According to revTPSS, tetragonal Y₂RuSi (P4/mmm, no. 123) (on the lattice of Y2RuAl) has a density of states within about 0.2 eV of the Fermi level of 0.477 states/eV per atom and a mean Fermi velocity of 5.495 10⁵ m/s.
According to r2SCAN, trigonal Ti₅Mo (P3̄m1, no. 164) has a resistivity times mean free path, ρλ (along c) of 7.387 10⁻¹⁶ Ω m².
According to PBEsol, rhombohedral ordered Ga₀.₄Al₀.₆N (R3m, no. 160) has a volume of 10.8 Å³ per atom.
At the r²SCAN+D3(BJ) level, monoclinic GaAl₂Te₃ (C2/m, no. 12) shows a hole mass (harmonic mean over directions) of 0.454 m_e.
At the PBEsol level, GaAl4Sb5 (I-4m2) shows a lowest optical phonon at the zone centre (negative if imaginary) of 46.59 cm⁻¹.
According to AM05, orthorhombic V₂MoO₈ (Cmm2, no. 35) has a volume of 13.1 Å³ per atom. Experimentally, V2MoO8 (Cmm2) has a volume of 13.18 Å³/atom (diffraction).
According to r2SCAN, orthorhombic Cd₂Ag₃ (Immm, no. 71) (-4.5% uniaxial strain along [001]) has a lowest optical phonon at the zone centre (negative if imaginary) of 39.52 cm⁻¹.
At the rVV10 level, monoclinic Ti₂HgI₃Br (Cm, no. 8) (remark: doubtful: it includes the strain energy of another functional's geometry) shows a formation energy of -0.88 eV per atom.
At the HSE06 level, BaLaZn3In (P3m1) shows a density of states within about 0.2 eV of the Fermi level of 0.546 states/eV per atom.
At the G0W0+BSE level, monoclinic KH₂N (P2₁/m, no. 11) shows a binding energy of the lowest direct exciton of 1.056 eV, an energy of the lowest bright exciton of 4.398 eV and a refractive index at 589 nm with excitons of 1.649.
According to HSEsol, tetragonal Li₂LaGaO₄ (I4̄2m, no. 121) has a mean electron effective mass of 0.48 electron masses.
According to r²SCAN50, tetragonal ordered SrSe₀.₅Te₀.₅ (P4/mmm, no. 123) has a calculated band gap of 4.96 eV.
According to GFN1-xTB (tight binding), rhombohedral Bi₂Te₃ (R3̄m, no. 166) (-3% uniaxial strain along [11-20]) has an energy relative to the unstrained cell of 2.423 meV/atom and a uniaxial stress, positive in tension of -0.840 GPa.
According to HSE06, KLi2As (R3m) has a calculated band gap of 0.87 eV.
At the HSE06+D3(BJ) level, WNbS2Se2 (P-6m2) (on the lattice of WVS2Se2) shows a lowest optical phonon at the zone centre (negative if imaginary) of 35.85 cm⁻¹.
According to LDA, tetragonal K₂CdSnO₄ (I4̄, no. 82) has a hole mass (harmonic mean over directions) of 1.483 m_e.
At the PET-OMAD-S (machine-learned potential) level, tetragonal Ta₈Al (I4/mmm, no. 139) (-0.5% biaxial strain in the (001) plane) (remark: without LO-TO splitting) shows a highest zone-center phonon frequency of 314 cm⁻¹.
At the LDA level, orthorhombic Na₂InI₃ (Immm, no. 71) (remark: doubtful) shows a mean electron effective mass of 0.35 electron masses.
At the PBEsol level, rhombohedral Ta₂Ni₃Ir (R3̄m, no. 166) (on the lattice of Ta2CoNi3) (remark: without LO-TO splitting) shows a highest zone-center phonon frequency of 443 cm⁻¹.
According to WC, ZrCu2Ga (Fm-3m) has a lowest optical phonon at the zone centre (negative if imaginary) of 154.1 cm⁻¹.
At the HSE06 level, SnHgSe2 (R3m) shows a calculated band gap of 0.00 eV.
At the MACE-MPA-0 (machine-learned potential) level, CaCoRuGe2 (I-4m2) shows a shear modulus (Hill average) of 47.47 GPa, a Young's modulus (Hill average) of 121.8 GPa, an elastic constant C11 of 149.3 GPa, an elastic constant C12 of 59.42 GPa, an elastic constant C13 of 71.59 GPa and an elastic constant C33 of 137.0 GPa.
According to PET-OMat-S (machine-learned potential), ZrIn3 (Fmmm) has a volume of 22.9 Å³ per atom.
At the evGW0@PBEsol level, monoclinic TeS₂ (C2, no. 5) shows a calculated band gap of 1.74 eV.